DFT results

Crystal & Space group & Theory & Remark & ΔHf [eV atom⁻¹] & observed \\
\hline
Zn2HgCdS3Se & No. 8 & vdW-DF-cx & - & -0.64 & - \\
Sn4CaSe6 & No. 35 & r²SCAN & doubtful: it includes the strain energy of another functional's geometry & -0.67 & - \\
Ag2La2CaSrTe6 & No. 6 & WC & doubtful: it includes the strain energy of another functional's geometry & -1.25 & - \\
SnMg3STe3 & No. 8 & r²SCAN & - & -0.87 & - \\
Ti3CrZr2 & No. 194 & PET-OMat-S (machine-learned potential) & - & 0.08 & - \\
Ga5Ge & No. 65 & SevenNet-0 (machine-learned potential) & - & 0.06 & - \\
SnAu3In & No. 59 & PBEsol & - & -0.15 & - \\
BiLiBaTe3 & No. 11 & PBEsol & - & -0.93 & - \\
Sn3Ni12Sb & No. 123 & SOGGA & doubtful: it includes the strain energy of another functional's geometry & -0.27 & - \\
SnK2F6 & No. 164 & TPSS & - & -2.74 & - \\
HgPb2Sn2Se5 & No. 8 & r²SCAN & - & -0.45 & - \\
Ge6Si5C & No. 8 & MS-PBEl & doubtful: it includes the strain energy of another functional's geometry & 0.22 & - \\
B2 ScZn & Pm-3m & LDA & doubtful: it includes the strain energy of another functional's geometry & -0.37 & formation enthalpy = -83 kJ/mol (298 K, high-temperature direct synthesis calorimetry) \\
Al3PtNb2 & No. 194 & PBEsol & - & -0.69 & - \\
BiPdMg2 & No. 123 & HSE06 & doubtful: it includes the strain energy of another functional's geometry & -0.50 & - \\
Sc6Se2TeS3 & C2 & r²SCAN & - & -1.86 & - \\